DFT results

BLYP predicts that hauerite (MnS2) (space group Pa-3) has a bulk modulus of 48 GPa. Measurements on it find a bulk modulus of 76 GPa (hauerite, powder, isothermal, static compression).

r2SCAN-L predicts that L12 NbRh3 has a lattice constant a of 3.889 Å. When it is measured, a = 3.865 Å (L1_2).

PET-OMAD, harmonic, on a structure that the potential relaxed and DFT didn't predicts that zincblende GaAs has a TO phonon at Γ of 255 cm⁻¹. In experiments on GaAs (F-43m), the zone-centre TO phonon is 268.7 cm⁻¹ (from oscillator fit to reflectivity, infrared reststrahlen reflectivity).

r2SCAN+D4 predicts that ICl (space group P2_1/c) has a calculated band gap of 1.97 eV.

DFT (PBEsol) predicts that YNiC2 (space group Amm2) has a lattice constant a of 3.560 Å, a lattice constant b of 4.480 Å and a lattice constant c of 5.927 Å. Experiment gives it a = 3.572, b = 4.507, c = 6.032 Å (single crystal, 320 K, single-crystal X-ray diffraction, on the paper's own axes).

DFT (PBEsol) gives parawollastonite-type CdSiO3 a lattice constant a of 6.977 Å, a lattice constant b of 7.284 Å and a lattice constant c of 15.061 Å. In experiments on CdSiO3 (P21/c), a = 6.946, b = 7.256, c = 15.07 Å (on the paper's own axes).

HSE06 hybrid DFT gives trirutile NiTa2O6 a lattice constant a of 4.729 Å and a lattice constant c of 9.102 Å. When it is measured, a = 4.722, c = 9.15 Å (tri-rutile, powder, diffraction).

HSEsol predicts that CdSb-type ZnSb has a calculated least direct gap of 1.01 eV.

PBE0 gives zincblende CdTe (space group F-43m) a highest phonon at Γ with LO-TO splitting of 164 cm⁻¹ and a LO phonon at Γ of 164 cm⁻¹. Measurements on it find a zone-centre LO phonon of 167 cm⁻¹ (293 K).

vdW-DF-cx predicts that GdRh intermetallic (space group Pm-3m) has a lattice constant a of 3.412 Å. In experiments on it, a = 3.442 Å (CsCl type).

PET-OMATPES (a learned potential that was trained on r2SCAN), at its own relaxed structure and not DFT's gives half-Heusler MnPtSn (space group F-43m) a volume of 20.0 Å³ per atom. Experimentally, it has a volume of 20.47 Å³/atom (diffraction).

HSE06, corrected for spin-orbit coupling gives vacancy-ordered double perovskite Cs2TeI6 a calculated band gap of 1.84 eV. When it is measured, the optical gap is 1.59 eV (approximate, UV-visible diffuse reflectance).

vdW-DF2 gives Ni2TiSn intermetallic (space group Fm-3m) a lattice constant a of 6.268 Å. Experiment gives it a = 6.09 Å (L2_1).

HSE06 hybrid DFT gives β-FeB an isotropic shear modulus of 134 GPa, an isotropic Young's modulus of 318 GPa, an isotropic Poisson's ratio of 0.182, an elastic constant C11 of 294 GPa, an elastic constant C12 of 63.0 GPa and an elastic constant C13 of 89.3 GPa. In the lab, it shows a Young's modulus of 343 GPa (298 K) and a Poisson's ratio of 0.15.

MS2 predicts that LiClO4 (space group Pnma) has a lattice constant a of 8.625 Å, a lattice constant b of 6.833 Å and a lattice constant c of 4.848 Å. Experimentally, LiClO4 (Pnma) has a = 8.645, b = 6.851, c = 4.825 Å (173 K, diffraction, on the paper's own axes).

r2SCAN meta-GGA gives beta-KBiSe2 a volume of 30.6 Å³ per atom. As measured, KBiSe2 (R-3m) has a volume of 30.22 Å³/atom (298 K, diffraction).

OFR2 predicts that CdI2-type TiTe2 has a volume of 26.8 Å³ per atom. When TiTe2 (P-3m1) is measured, the volume is 26.76 Å³/atom (diffraction).

LAK, Reuss's bound, as under hydrostatic pressure predicts that alpha-As2Te3 has a bulk modulus of 16 GPa. When it is measured, the bulk modulus is 24 GPa (powder, high-pressure X-ray diffraction).

HSE06 hybrid DFT gives c-Zr3N4 a volume of 10.9 Å³ per atom. Experiment gives it a volume of 10.94 Å³/atom (diffraction).

MS2 predicts that marcasite-type OsP2 (space group Pnnm) has a volume of 14.6 Å³ per atom. As measured, it has a volume of 14.64 Å³/atom (diffraction).

r2SCANh gives MoF5 (molybdenum fluoride) (space group C2/m) a calculated least direct gap of 1.93 eV.

PBE+D3 predicts that EuF2 (europium fluoride) (space group Fm-3m) has a calculated band gap of 0.00 eV.

PET-OMat, Reuss's bound at 300 K, on a structure that the potential relaxed and DFT didn't gives ZrSiO4 (space group I41/amd) a bulk modulus of 196 GPa. Experiment gives it a bulk modulus of 227 GPa (zircon, single crystal, 298 K, assumed K' of 6.5; data considered anomalous, high-pressure X-ray diffraction).

HSE06 hybrid DFT gives AgSbO3 (space group Fd-3m) a volume of 13.6 Å³ per atom. In the lab, AgSbO3 (Fd-3m) shows a volume of 13.44 Å³/atom (298 K, diffraction).